Calculated properties

Crystal, Space group, Case, Theory, Calculated VBM–CBM gap [eV], measured
Mo2Se3Te, P3m1, -, HSE06@PBE, 1.00, "Mo2Se3Te (alloy, P63/mmc): optical gap = 1.42 eV (1 layer, photoluminescence peak)"
ordered Mg0.5Zn0.5O, I-42d, -0.5% isotropic strain within the (100) plane, DFT-PBE, 2.05, "Mg0.5Zn0.5O (alloy, P63mc): band gap = 4.5 eV (film)"
La2FeAlO6, R-3, +1% isotropic strain within the (0001) plane, DFT-PBEsol, 0.00, -
W2MoSi6, C2/m, -, DFT-PBE, 0.00, -
In3GaSe4, P3m1, -, DFT (LDA), 0.18, -
BaSrZrSnO6, F-43m, -, SCAN, 4.95, -
zinc silicon nitride (ZnSiN2), P3m1, +3% isotropic strain within the (11-20) plane, HSE06@PBE, 1.66, -
Sc2BiAlO6, R3, +2% strain applied along the [0001] axis, PBE0, 4.42, -
ordered Cd0.8Hg0.2Te, I-4, -, r2SCAN+rVV10, 0.83, "Cd0.8Hg0.2Te (alloy, F-43m): band gap = 1.05 eV (300 K, optical transmission)"
MgGeO3, P4mm, at 1.5 GPa, PBE0@PBE, 3.88, "MgGeO3 (Pbca) at ambient pressure: optical gap = 5.68 eV (polycrystal, 295 K, diffuse reflectance)"
Sr2TiRuO6, P4/mmm, -, AM05, 0.00, -
RuTiS4, Cmmm, at 5 GPa, DFT (r2SCAN), 0.00, -
Rb2SiBrI5, I4mm, -, DFT (r2SCAN), 0.53, -
4H-SnS2, P63mc, -, GW (G0W0 from PBE), 1.94, "band gap = 2.22 eV (4-layer polytype, optical absorption)"
Mg4ZrN4, P-43m, -, HSEsol, 3.52, -
Co3Pt2Mn, P4/mmm, -, DFT-PBEsol, 0.00, -
Cs2BiVO4, C2, -, hybrid DFT (HSE06), 2.09, -
AgIn, P-3m1, -, revPBE, 0.00, -
ordered Ba0.5Ca0.5TiO3, Amm2, with the lattice vectors of BaSrTi2O6, DFT (r2SCAN), 2.55, -
CaBr2, P42/mnm, on the lattice of CaCl2, HSE06@PBE, 5.81, -
Cd2ZnSSe2, I-4m2, -, PBEsol0, 2.25, -
Pb2MgSeTe2, P-3m1, -, HSEsol, 0.85, -
ordered W0.5Mo0.5Ge0.5Si1.5, Amm2, -0.5% isotropic strain within the (100) plane, DFT-PBEsol, 0.00, -
Pt3TeSe5, P31m, -, hybrid DFT (HSE06), 0.00, -